CeAg2In Heusler compound: theory against experiment

Lattice constant a
- expt.: 7.108 Å (L21 type (Heusler))
- calculated, GGA-PBEsol: 6.994 Å

Volume
- expt.: 22.45 Å³/atom (diffraction)
- calculated, GGA-PBEsol: 21.38 Å³/atom
- calculated, SevenNet-0 (machine-learned potential): 22.72 Å³/atom
- calculated, r²SCAN: 22.71 Å³/atom
- calculated, PET-OMat-S (machine-learned potential): 22.65 Å³/atom
- calculated, PBEsol+D3: 21 Å³/atom